First-principles data

GeTiO4 (Cmmm), on the lattice of GeSiO4 | PBE0 | calculated smallest direct gap 3.930 eV
tetragonal ordered PdGe<sub>0.5</sub>Si<sub>0.5</sub> (P4mm) | SevenNet-0 (machine-learned potential) | volume 15.5 Å³/atom
RbPbBr3 (Pm-3m), on the lattice of RbCdBr3 | LDA (remark: without LO-TO splitting) | highest zone-center phonon frequency 197 cm-1
rhombohedral Al<sub>3</sub>ScO<sub>6</sub> (R-3) | PBEsol (remark: doubtful) | hole mass (harmonic mean over directions) 1.259 m_e
Pb2ZrTiO6 (I4/m) | PBEsol | volume 13.0 Å³/atom
NaSbSeTe, freestanding sheet, +2.4% uniaxial strain along a shortest lattice vector, other dimensions held | PBEsol | hole mass (harmonic mean over directions) 0.107 m_e | energy relative to the unstrained cell 3.227 meV/atom | uniaxial stress, positive in tension 2.018 N/m
B2NP (Cm), -2.4% uniaxial strain along [001] | PBE+D3(BJ) | volume 9.4 Å³/atom
orthorhombic VTaK<sub>2</sub>O<sub>6</sub> (Amm2) | PET-OMAD-S (machine-learned potential) | volume 12.2 Å³/atom
monoclinic ordered Sn<sub>0.5</sub>Si<sub>0.5</sub>O<sub>2</sub> (P2) | PBE (remark: doubtful: it includes the strain energy of another functional's geometry) | formation energy -1.87 eV/atom
scheelite WCaO<sub>4</sub>, -1% biaxial strain in the (001) plane | PBE | strain normal to the (001) plane 0.785 %
wurtzite InN (P63mc), -0.5% uniaxial strain along [0001] | HSEsol | calculated smallest direct gap 0.708 eV; vs lab value: unstrained InN (wurtzite, P63mc): band gap 0.69 eV (0 K)
hexagonal AlScLa<sub>2</sub>O<sub>6</sub> (P-6m2) | PBE | mean electron effective mass 1.02 m_e
hexagonal Pb<sub>2</sub>Ca (P6<sub>3</sub>/mmc), -1% biaxial strain in the (0001) plane | revPBE | volume 33.7 Å³/atom
cubic LaGe<sub>3</sub> (Pm-3m) | LDA | volume 20.6 Å³/atom
Sr2SnTiO6 (P4/mmm), started as P4mm | PBEsol | volume 12.6 Å³/atom
monoclinic TaLuO<sub>4</sub> (P2/c), +0.75% uniaxial strain along [100] | PBE | calculated smallest direct gap 4.431 eV
trigonal Na<sub>2</sub>F (P-3m1) | PBEsol | density of states within about 0.2 eV of the Fermi level 0.163 states/eV per atom | mean Fermi velocity 8.101 10⁵ m/s
rhombohedral ordered Ga<sub>0.75</sub>Al<sub>0.25</sub>Sb<sub>0.75</sub>As<sub>0.25</sub> (R3m) | MACE-MPA-0 (machine-learned potential) (remark: without LO-TO splitting) | highest zone-center phonon frequency 326 cm-1
rhombohedral ordered In<sub>0.5</sub>Sc<sub>0.5</sub>N (R3m) | LDA | hole mass (harmonic mean over directions) 0.920 m_e
MnFe2Si (Fm-3m), +1.2% uniaxial strain along [111] | PBEsol | lattice constant a 5.533 Å | density 7.636 g/cm³ | mean distance to the nearest neighbour 2.387 Å | shortest distance from Mn to its first shell of neighbours 2.390 Å | longest distance from Mn to its first shell of neighbours 2.415 Å | mean transverse strain -0.258 %; vs lab value: unstrained MnFe2Si (Fm-3m): a = 5.685 Å (polycrystal, 295 K, X-ray diffraction)
tetragonal SnPbSeTe (P4/mmm), -3% biaxial strain in the (001) plane | PBE | calculated band gap 0.00 eV
SnGeSi4O12 (C2) | revPBE+D3 | mean electron effective mass 0.70 m_e
Ga4B3P7 (Cm) | GLLB-SC | hole mass (harmonic mean over directions) 0.284 m_e
wurtzite AlN (P63mc), +1.6% uniaxial strain along [0001] | MEAM (force field) | lowest optical phonon at the zone centre (negative if imaginary) 182.3 cm⁻¹
monoclinic Ge<sub>2</sub>BiSbTeSe<sub>4</sub> (Cm), -1.2% biaxial strain in the (100) plane | PBE | volume 29.0 Å³/atom
tetragonal Ni<sub>2</sub>LaGe<sub>2</sub> (I4/mmm) | r2SCAN | density of states within about 0.2 eV of the Fermi level 0.738 states/eV per atom
FeSbAs (Pmn21), +1% biaxial strain in the (001) plane | PBE | calculated band gap 0.00 eV
trigonal Be<sub>2</sub>SbI (P3m1) | PBE+D3(BJ) | formation energy 0.11 eV/atom
trigonal NbZrN<sub>2</sub> (P-3m1) | PET-OMAD-S (machine-learned potential) | formation energy -1.57 eV/atom
monoclinic ZrLaC<sub>4</sub> (C2/m) | PBE | volume 13.8 Å³/atom
monoclinic TiSiN<sub>2</sub>O (Cc), +2.4% biaxial strain in the (010) plane | r2SCAN | calculated smallest direct gap 2.664 eV
orthorhombic AlGa<sub>2</sub>As<sub>3</sub> (Imm2) | B3LYP | calculated band gap 2.02 eV